Simulation summary

[the study of doping limits (r2SCAN+rVV10, against HSE06's band edges)] orthorhombic Cs2Se5Th2 [Cmc2_1, No. 36]: depth of the n-type pinning level below the bottom of the conduction band = -0.07 eV
[r2SCAN+rVV10] triclinic CrInNbO7 [P-1, No. 2]: formation enthalpy = -2.16 eV/atom
[r2SCAN] tetragonal AgHZr (103) surface [P4/nmm, No. 129]: E_vac − EF = 3.90 eV
[r2SCAN] tetragonal AgNbNi [P4/nmm, No. 129]: formation enthalpy = 0.05 eV/atom
[r2SCAN (on a learned potential's structures, which DFT didn't relax again where its forces were small, with any size correction from that potential's own relaxations)] Mg3ZnO4 [I-43m], ion: Cu, by: interstitial, directions: 1 (remark: here with no correction for the supercell's size): migration energy Em of Cu_i along the easiest route = 2.23 eV
[r2SCAN] monoclinic Cu2Mg10Te24Zn13 [Pm, No. 6]: modulus of rigidity = 19 GPa, Young's modulus = 51 GPa
[r2SCANh] monoclinic AgCu2KNa2P2 [C2/m, No. 12]: net magnetization = 0.00 μB/atom
[r2SCAN] monoclinic CaGe4O9 (110) surface [C2, No. 5] (remark: may be polar): surface energy per unit area = 1.22 J m-2
[the study of adsorption in HSE06 (starting from r2SCAN's structures)] trigonal AgScTe6TiZr (0001) surface [P312, No. 149]: hybrid-DFT (HSE06) adsorption energy for *H = 1.10 eV, CO adsorption energy (HSE06) = -0.61 eV, HSE06 adsorption energy difference E_ads(H) − E_ads(CO) = 1.71 eV
[r2SCAN] monoclinic AgCuS4SiZn (010) surface [Pc, No. 7]: surface energy per unit area = 0.31 J m-2
[HSE06+D3] TlBi4In6AlS18 [Pm]: volume per atom = 22.1 A^3/atom
[r2SCAN+rVV10] Hf3Ge2As4 [Pnma], (111) surface: surface energy per unit area = 1.48 J m-2
[r2SCAN+rVV10] tetragonal Bi2K2W13Zr2 [P4/nmm, No. 129]: net magnetization = 0.00 μB/atom
[r2SCAN] Rb3TlCu2Nb2O2Te6 [P21]: net magnetization = 0.00 μB/atom
[r2SCAN] tetragonal BiO4Sc [P4/m, No. 83]: modulus of rigidity = 28 GPa, Young's modulus = 75 GPa
[r2SCAN] CuAl2TaN4 [P-3m1]: modulus of rigidity = 101 GPa, Young's modulus = 262 GPa
[r2SCAN+U] rhombohedral CuLiO4W [R-3, No. 148]: mass per unit volume = 5.38 g cm⁻³, energy relative to the most stable decomposition products = 88 meV atom⁻¹
[r2SCAN+rVV10] hexagonal O8Ti3Zn2 (10-10) surface [P6_3mc, No. 186] (remark: a learned potential puts a cut that couldn't be used 0.27 J/m² lower; the crystal distorts in a learned potential): semilocal electron affinity χ = E_vac − EC = 4.03 eV, depth of the valence band maximum below the vacuum level in semilocal DFT = 6.75 eV
[r2SCAN] tetragonal NbO6V2 [P4_2/mnm, No. 136]: maximum on-site magnetic moment = 1.17 μ_B, μ_0M_s = 0.37 T, absolute DOS spin polarization at EF = 100 %
[r2SCAN] rhombohedral CdO14Pb3Ru4 (11-20) surface [R-3m, No. 166]: surface energy per unit area = 1.00 J m-2
[PBEsol] orthorhombic N3NaZr2 (010) surface [Immm, No. 71]: ionization potential = 3.75 eV
[r2SCAN] tetragonal ordered Zr2Si2AsSe0.5S0.5 [P4mm, No. 99]: mass per unit volume = 5.67 g cm⁻³, energy relative to the most stable decomposition products = 56 meV atom⁻¹, cohesive energy = 5.42 eV/atom, DOS at EF = 0.27 per eV per atom
[the study of a defect in HSE06 (with r2SCAN+rVV10's lattice and size correction)] Lu2Zr5O13 [I-4m2], F on O's site: dopant donor ionisation energy from the conduction-band edge calculated with HSE06 = 0.28 eV, HSE06-calculated depth ΔE of the deepest defect level from the closer of Ec and Ev = 0.28 eV
[the study of a defect (r2SCAN, against HSE06's band edges)] tetragonal BeCu2SiTe4 [I-42m, No. 121], interstitial hydrogen atom (H(i)): defect formation enthalpy at mid-gap EF under the growth conditions most favourable to the defect = 1.58 eV
[HSE06] Ti3B8O6N8 [P-1]: calculated lowest direct bandgap = 3.77 eV
[HSE06] Ruddlesden–Popper Al2Nd2O7Sr (remark: 4f levels left out): calculated Eg = 4.82 eV
[r2SCAN] Pd2Cd2Al [I4/mmm], (001) surface: surface energy per unit area = 0.79 J m-2
[r2SCAN] tetragonal InO8P2Sc (110) surface [I-4m2, No. 119]: surface energy per unit area = 0.96 J m-2
[r2SCAN+U] trigonal Mg5Ni3O18Ta4 [P3, No. 143], neutral oxygen vacancy (VO), oxygen-rich environment: formation energy E_f = 6.07 eV
[HSE06] tetragonal CuGaS4SrZn [I-4, No. 82]: calculated lowest direct bandgap = 2.74 eV
[HSE06] monoclinic AlO4Ta [P2/c, No. 13]: volume per atom = 10.0 A^3/atom; vs observed: AlO4Ta (C2/m): volume = 11.73 Å³/atom (diffraction)
[r2SCAN+rVV10] triclinic CF5NS2 (01-1) surface [P-1, No. 2]: surface energy per unit area = 0.10 J m-2